* BiVO4 (space group P-4m2): rev-vdW-DF2 (remark: doubtful) atomic volume 11.9 Å3/atom; vs experiment: BiVO4 (Pbcn): volume = 13.51 Å³/atom (diffraction)
* tetragonal cadmium oxide (space group No. 129): rVV10 atomic volume 14.7 Å3/atom; vs experiment: CdO (Fm-3m): volume = 12.94 Å³/atom (diffraction)
* rhombohedral C3GeSn (space group No. 160): DFT (PBEsol) atomic volume 12.4 Å3/atom
* NiSi2 (space group Fm-3m), at 6 GPa: GFN1-xTB (tight binding) atomic volume 14.2 Å3/atom; vs experiment: NiSi2 (Fm-3m) at ambient pressure: volume = 13.17 Å³/atom (diffraction)